CoNdAsO [P4/nmm, tetragonal] by PBEsol -> lattice parameter a 3.889 Å, unit cell dimension c 8.162 Å, density 7.913 g/cc, mean distance to the closest neighbouring atom 2.287 Å, shortest interatomic distance 2.275 Å [experiment: a = 3.984, c = 8.333 Å (tetragonal ZrCuSiAs type, 300 K, powder neutron diffraction)]
Mo2ZrN3 [P63/mcm, hexagonal], Ru atom occupying a Mo lattice site, 1 of 12 replaced by r2SCAN -> lattice parameter a 5.081 Å, unit cell dimension c 5.740 Å, average distance from the dopant site to its 6 nearest neighbors 2.213 Å, volume change per atom 0.009 %
Mg6ZnGa [Amm2], In substituting for Ga, 1 in 8 by r2SCAN -> lattice parameter a 4.900 Å, b 6.329 Å, unit cell dimension c 10.47 Å, average distance from the dopant site to its 12 nearest neighbors 3.114 Å, volume change per atom 0.656 %
Ta3Mo5 [P4/mmm], W substituting for Mo (next to 2 Mo and 6 Ta), 1 in 20 by r2SCAN -> lattice parameter a 6.403 Å, unit cell dimension c 3.202 Å, average distance from the dopant site to its 8 nearest neighbors 2.777 Å, volume change per atom 0.051 %